DFT results

According to PET-OMat-S (machine-learned potential), Ag3AlGa2S6 (P31c) (+1.6% uniaxial strain along [11-20]) has a volume of 19.3 Å³/atom. At the r2SCAN+D3(BJ) level, C5H5FIN (P2_1/m, no. 11) (P = 4.5 GPa) shows a volume of 10.5 Å³/atom. According to PBEsol, Pd2Cu3Ni2 (R3m) has a volume of 12.1 Å³/atom. At the MACE-MPA-0 (machine-learned potential) level, 413 MAX phase Ti4AlN3 shows a volume of 11.3 Å³/atom. As measured, Ti4AlN3 (P63/mmc) has a volume of 11.33 Å³/atom (diffraction). According to MS2, MgInCl5 (Immm, no. 71) has a volume of 27.0 Å³/atom. According to SG4, Sn2Te2Se (Cmc21) has a volume of 28.5 Å³/atom. At the SevenNet-l3i5 (machine-learned potential) level, Nb3Cr (Immm) (remark: doubtful: it relaxed to a cell whose proportions differ from the given one's by over 8%) shows a volume of 16.9 Å³/atom. According to HSE06, MgCd3Te4 (I-42m, no. 121) (-0.75% biaxial strain parallel to (110)) has a volume of 34.6 Å³/atom. According to MACE-MPA-0 (machine-learned potential), MnIr2Sn4 (R-3m, no. 166) (remark: not the ground state) has a volume of 19.9 Å³/atom. According to PET-OMat-S (machine-learned potential), UPtAs2 (P4/nmm, no. 129) has a volume of 18.9 Å³/atom. At the PBEsol level, Ba2Cu2AsSbF2 (P4mm) shows a volume of 21.1 Å³/atom. According to r2SCAN+D3(BJ), NbOBrI2 (C2/m, no. 12) (P = 1 GPa) has a volume of 28.0 Å³/atom. At the MACE-MPA-0 (machine-learned potential) level, Ru4NiAl3 (P4/mmm) shows a volume of 13.3 Å³/atom. At the r2SCAN+D3(BJ) level, Sc2Al3SiGe (P1, no. 1) shows a volume of 16.9 Å³/atom. At the PBEsol level, SrCuSF (P4/nmm, no. 129) shows a volume of 16.3 Å³/atom. Experiment gives SrCuSF (P4/nmm) a volume of 16.94 Å³/atom (diffraction). At the PET-MAD-S 1.6 (machine-learned potential) level, B2 IrAl (Pm-3m) (+1% uniaxial strain along [110]) shows a volume of 13.5 Å³/atom. At the rVV10 level, VPt3Se4Te4 (P3m1, no. 156) (non-spin-polarized) shows a volume of 24.2 Å³/atom. According to rSCAN, RhAl3 (P63/mmc) has a volume of 15.1 Å³/atom. According to PBEsol, Ga7NP6 (R3m) has a volume of 18.8 Å³/atom. According to SevenNet-l3i5 (machine-learned potential), NiV2Ge2 (C2/m, no. 12) has a volume of 13.7 Å³/atom. According to PBEsol, BaCo2Ge2 (I4/mmm, no. 139) has a volume of 18.8 Å³/atom. According to r2SCAN, GaSc2N3 (Amm2) has a volume of 12.7 Å³/atom. According to PBEsol, Ti2Ru2CoCuAl2 (I-4, no. 82) has a volume of 13.2 Å³/atom. According to MS-PBEl, α-MoB2 (P6/mmm) has a volume of 8.8 Å³/atom. Experiment gives it a volume of 8.36 Å³/atom (diffraction). At the r2SCAN level, Ca3Cu3As2Sb (P-62m, no. 189) shows a volume of 19.8 Å³/atom. According to rVV10, C2H7N3O2 (P-1) has a volume of 7.8 Å³/atom. When it is measured, the volume is 7.98 Å³/atom (293 K, diffraction). At the r2SCAN level, Cu3ZnAl2 (Imma, no. 74) (-3.6% biaxial strain parallel to (001)) shows a volume of 12.1 Å³/atom. At the PBEsol level, Ru6Zn5P (Immm, no. 71) shows a volume of 13.1 Å³/atom. At the rev-vdW-DF2 level, BiSbS4 (P1) shows a volume of 23.6 Å³/atom. At the PBEsol level, HgBe3S3Te (P3m1) shows a volume of 18.7 Å³/atom. According to LAK, Mg2Sc2Co (I4/mmm) (at 2 GPa) has a volume of 20.1 Å³/atom. At the r2SCAN level, Ti4GaC3 (P6_3/mmc, no. 194) (-2% biaxial strain parallel to (0001)) shows a volume of 11.6 Å³/atom.